Calculated properties

trigonal barium disilicide in P-3m1, P = 0.5 GPa by PET-OMAD-S (machine-learned potential) (remark: without LO-TO splitting) -> ω_max(Γ) 418 1/cm; vs expt.: BaSi2 (orthorhombic, Pnma): highest zone-centre phonon 486 cm⁻¹ (film, Raman microscopy)
trigonal C4PbSi4Sn in P3m1 by PBEsol (remark: without LO-TO splitting) -> ω_max(Γ) 859 1/cm
tetragonal Ba-Mg-Cd compound Ba10MgCd in I4/mmm by MACE-MPA-0 (machine-learned potential) (remark: without LO-TO splitting) -> ω_max(Γ) 145 1/cm
monoclinic Ag-Pd-Ni compound Ag3PdNi in P2/m by MACE-MPA-0 (machine-learned potential) (remark: without LO-TO splitting) -> ω_max(Γ) 199 1/cm
triclinic iodine trichloride in P-1, P = 4 GPa by HSE06+D3 (remark: without LO-TO splitting) -> ω_max(Γ) 376 1/cm
hexagonal BiPSc2 in P63/mmc, P = 1 GPa by HISS (remark: without LO-TO splitting) -> ω_max(Γ) 307 1/cm
trigonal potassium indium ruthenium hydride KInRuH6 in P312 by PBEsol (remark: without LO-TO splitting) -> ω_max(Γ) 1972 1/cm
tetragonal Fe-Cu-Zn compound FeCu2Zn4 in I4/mmm by PBEsol (remark: without LO-TO splitting) -> ω_max(Γ) 287 1/cm
tetragonal Cu2LaO2Te2Y in P4mm by MACE-MPA-0 (machine-learned potential) (remark: without LO-TO splitting) -> ω_max(Γ) 418 1/cm
tetragonal O2SeSrZr in P4mm by PBEsol (remark: without LO-TO splitting) -> ω_max(Γ) 483 1/cm
trigonal Sr-La-Ag-Ga compound SrLaAg2Ga2 in P-3m1, uniaxially strained by +2.4% along [11-20] by PET-OMAD-S (machine-learned potential) (remark: without LO-TO splitting) -> ω_max(Γ) 163 1/cm
L12 Pd3Sn by SG4 (remark: without LO-TO splitting) -> ω_max(Γ) 209 1/cm
cubic Ta-Mn-Fe-Sn compound TaMnFeSn in F-43m by LDA (remark: without LO-TO splitting) -> ω_max(Γ) 290 1/cm
SnGe4SSe4 in R3m, -1% uniaxial strain along [0001] by SevenNet-l3i5 (machine-learned potential) (remark: without LO-TO splitting) -> ω_max(Γ) 253 1/cm
Mg2Ti2Au2AgZn in P-4m2 by PET-MAD-S 1.6 (machine-learned potential) (remark: without LO-TO splitting) -> ω_max(Γ) 273 1/cm
tetragonal iron palladium in I41/amd, ε_biax = +0.5% in the (001) plane by r²SCAN (remark: without LO-TO splitting) -> ω_max(Γ) 218 1/cm